DFT results

HISS run on Pb2SnSTe2 [P3m1], at 6 GPa finished: calculated electronic band gap = 0.43 eV
DFT-LDA run on Pb3SiGe8 [No. 1] finished: DOS within ~0.4 eV of EF = 0.124 states/eV per atom
PET-MAD-S 1.6 (machine-learned potential) run on TiSi3C4 [No. 156] finished: lowest ω_opt(Γ) (< 0 if imaginary) = 137.6 cm^-1
vdW-DF-cx run on CaO2 [Immm], at 2.5 GPa finished: volume = 12.4 Å^3/atom
r2SCAN+D3(BJ) run on KZnAuSe2 [No. 67] finished: formation energy from the elements = -0.80 eV atom⁻¹
GGA-PBEsol run on BiNbO4 [No. 88] finished: volume = 13.2 Å^3/atom [lab value: BiNbO4 (P-1): volume = 13.55 Å³/atom (diffraction)]
MS-PBEl run on Cu3TiS2Te2 [No. 35] finished: DOS within ~0.2 eV of EF = 0.536 states/eV per atom
HSE run on CsKNa2Te2 [P4mm], +2.4% biaxial strain in the (110) plane finished: lowest ω_opt(Γ) (< 0 if imaginary) = 43.86 cm^-1
GFN1-xTB (tight binding) run on B2NP [No. 31], at 6 GPa finished: volume = 8.6 Å^3/atom
HSE06+D3(BJ) run on Zn6Te5S [Cm], -1% biaxial strain in the (001) plane finished: calculated electronic band gap = 1.83 eV
HSE run on Fe5Si [C2/m] finished: net magnetization = 2.35 μB/atom
MACE-MPA-0 (machine-learned potential) run on Mn2FeCoAl8 [No. 139] finished: formation energy from the elements = -0.34 eV atom⁻¹
MACE-MPA-0 (machine-learned potential) run on gamma-Si3N4 [No. 227], +3% (111) biaxial strain finished: strain-induced change in total energy = 38.89 meV atom⁻¹, direction-averaged in-plane stress σip (positive for tension) = 22.68 GPa
r²SCAN run on Ba2NF [R-3m], +0.8% biaxial strain in the (0001) plane finished: lowest ω_opt(Γ) (< 0 if imaginary) = 49.41 cm^-1
MACE-MPA-0 (machine-learned potential) run on Al2AuCu9 [P-3m1] finished: polycrystalline shear wave velocity = 2.191 km s⁻¹, elastic-constant Debye temperature TD = 312.8 K
MACE-MPA-0 (machine-learned potential) run on MgCuAs [No. 129] finished: volume = 16.7 Å^3/atom [lab value: volume = 16.31 Å³/atom (diffraction)]
SG4 run on La3SnO [No. 44] finished: calculated electronic band gap = 0.00 eV
HSE12s run on Ti2TaSi3 [No. 47] finished: DOS within ~0.2 eV of EF = 0.461 states/eV per atom
r²SCAN run on Ca3ZnO4 [No. 139] finished: calculated minimum vertical band gap = 3.560 eV
GGA-PBEsol run on KGeTaO5 [No. 15] (remark: without LO-TO splitting) finished: highest optical phonon frequency at Γ = 928 cm^-1
SOGGA run on Cd2Zn3Te5 [No. 119], shear strain of +2.4% between the [100] and [001] directions finished: strain-induced change in total energy = 1.355 meV atom⁻¹, τ = 0.601 GPa
vdW-DF3-opt1 run on GeSnSSe [No. 8] finished: volume = 23.4 Å^3/atom
GGA-PBEsol run on Al2LaPtGa [No. 107] finished: B0 = 100 GPa
mBJ run on NaSr2LaSe4 [P2/m] finished: calculated minimum vertical band gap = 2.341 eV